First-principles data

Formula  Symmetry  System  expt.  Theory  Remark  Result
orthorhombic LaGaOSe2  No. 29  at 300 K  -  r2SCAN  -  median speed of heat-carrying phonons along the highest-κ direction 1.5 km/s; median heat-carrier lifetime in the most thermally conductive direction 17 ps
ZnSiO3  Ibam  electrons  -  r²SCAN with spin–orbit coupling  -  S (600 K, doping 1e+18 cm⁻³) -480 μV K⁻¹; S (600 K, doping 1e+19 cm⁻³) -284 μV K⁻¹; S (600 K, doping 1e+20 cm⁻³) -114 μV K⁻¹
SrBiBS4  C2/m  electrons  -  HSE06 with spin–orbit coupling  -  peak thermoelectric power factor per relaxation time at 300 K 22 ×10¹⁰ W/(m K² s); peak thermoelectric power factor per relaxation time at 600 K 42 ×10¹⁰ W/(m K² s); peak thermoelectric power factor per relaxation time at 900 K 63 ×10¹⁰ W/(m K² s)
tetragonal AgAlGeO4  No. 82  -  -  r2SCAN  -  maximum longitudinal piezoelectric stress coefficient 0.35 C/m2; piezoelectric coefficient d_33 maximized over crystal orientation 5.7 pC/N; largest shear component of the piezoelectric strain tensor 13.5 pC/N; hydrostatic charge coefficient d_h (absolute value) 0.0 pC/N; max. longitudinal piezo voltage constant g 92.9 mV m/N; maximum piezoelectric coupling k² for the thickness mode 1.7 %
orthorhombic Ba(OH)Br  No. 62  -  -  r2SCAN  -  phonon free energy F_ph(50 K) 92 meV per atom; phonon free energy F_ph(100 K) 87 meV per atom; phonon free energy F_ph(200 K) 67 meV per atom; phonon free energy F_ph(298 K) 37 meV per atom; phonon free energy F_ph(600 K) -91 meV per atom; phonon free energy F_ph(1000 K) -315 meV per atom
rhombohedral Ni2CoTeO6  No. 146  -  -  r²SCAN+U  -  rms thermal displacement of O atoms parallel to c at 298 K 0.075 Å; u_rms of O perpendicular to c at 298 K 0.069 Å
delta-YH2  No. 225  -  YH2 (Fm-3m): plasma energy 4.45 eV (film, ellipsometry)  r2SCAN  -  unscreened plasma frequency 4.7 eV; root-mean-square Fermi velocity 0.69 ×10⁶ m/s; N_↑(E_F) + N_↓(E_F) 0.22 per eV per atom; λ 0.30; λ_tr 0.40; phonon energy at which the cumulative transport electron-phonon coupling reaches half its total 20 meV
monoclinic Sr4O(SeO3)Se2  No. 6  -  -  r2SCAN  signs depend on the cell's orientation  electronic EO coefficient r42^el -1.45 pm/V; electronic EO coefficient r11^el -0.14 pm/V; electronic EO coefficient r23^el -1.36 pm/V; electronic EO coefficient r13^el 0.10 pm/V; electronic EO coefficient r33^el -0.72 pm/V; electronic EO coefficient r51^el 0.11 pm/V
W3MoSe2S6  P-6m2  -  -  r²SCAN and r²SCAN+rVV10  signs depend on the cell's orientation  ionic Pockels coefficient r22 0.02 pm/V
orthorhombic BaSrMgAs2  No. 36  -  -  r²SCAN+rVV10  -  calculated energy gap of the non-polar reference 0.35 eV
Zn2(PO4)(OH)  P-1  -  -  r2SCAN  -  centroid of the Zn-projected phonon DOS 175 cm^-1; centroid of the H-projected phonon DOS 1699 cm^-1; centroid of the P-projected phonon DOS 640 cm^-1; centroid of the O-projected phonon DOS 504 cm^-1
tetragonal BaMg2Ge2  No. 139  -  -  HSE06 with spin–orbit coupling  -  thermopower of the undoped material at 300 K assuming DOS-proportional scattering 10 μV K⁻¹; thermopower of the undoped material at 600 K assuming DOS-proportional scattering 15 μV K⁻¹; thermopower of the undoped material at 900 K assuming DOS-proportional scattering 18 μV K⁻¹